Simulation summary

## Zr2PtSe2S4, sheet
HSE06@PBE results
electron affinity: 4.55 eV

## InGaSe2 [P3m1], sheet, 2 layers
r2SCAN+D3(BJ) results
remark: doubtful
electron affinity: 4.59 eV

## TiZrCN [P4mm, #99]
r2SCAN results
lattice constant a: 3.181 Å
lattice constant c: 8.973 Å

## InGa2Al2As5 [R3m]
PBEsol results
calculated widest gap near the Fermi level: 0.361 eV
calculated gap between filled and empty levels: 0.361 eV

## B2 IrAl(110) [Pm-3m, #221], t_film = 10.5 Å
PBE results
density of states within about 0.2 eV of the Fermi level: 0.344 states/eV per atom

## delta-AuSn [P63/mmc], (11-20) surface, 8.6 Å film
LDA results
mean distance to the nearest neighbour: 2.775 Å
distance between the film's outermost nuclei: 6.498 Å
shortest distance between two atoms: 2.756 Å

## CsReN2F2(001) [C2/c, #15], t_film = 12.2 Å
PBE results
ionization energy: 5.11 eV

## TaNb3C2N2 [Pmm2, #25]
r2SCAN results
density of states within about 0.4 eV of the Fermi level: 0.518 states/eV per atom

## boron nitride (BN) [P-6m2, #187], point defect Si(N) (site 1 of 2), on 1 of 24 sublattice sites
optB88-vdW results
remark: doubtful: it includes the strain energy of another functional's geometry
substitution energy: 8.44 eV

## gallium nitride (GaN), point defect Mn(Ga), on 1 of 18 sublattice sites
MACE-MPA-0 (machine-learned potential) results
substitution energy: 1.36 eV

## indium gallium arsenide (In2GaAs3) [P3m1, #156], (11-20) facet, t_film = 6.4 Å
PBE results
surface energy: 0.48 J/m2

## dicobalt carbide (Co2C) [Pnnm, #58]
PBEsol results
lattice constant a: 4.313 Å
lattice constant b: 4.328 Å
lattice constant c: 2.852 Å
density: 8.102 g/cm³
mean distance to the nearest neighbour: 1.884 Å
shortest distance between two atoms: 1.884 Å
lab value: a = 4.371, b = 4.447, c = 2.897 Å (diffraction, on the paper's own axes), density 7.76 g/cm³

## manganese phosphide (MnP) [Pnma, #62], (001) facet, t_film = 8.7 Å
PET-MAD-S 1.6 (machine-learned potential) results
surface energy: 2.57 J/m2

## CdSiN2(11-20) [R3m, #160], t_film = 4.7 Å
PBEsol results
surface energy: 0.91 J/m2

## hafnium vanadium silicide (HfVSi) [P4/nmm, #129]
r2SCAN results
formation energy: -0.78 eV/atom

## Ti2Ag intermetallic [I4/mmm, #139], (110) facet, t_film = 16.1 Å
LDA (VWN) results
density of states within about 0.2 eV of the Fermi level: 1.201 states/eV per atom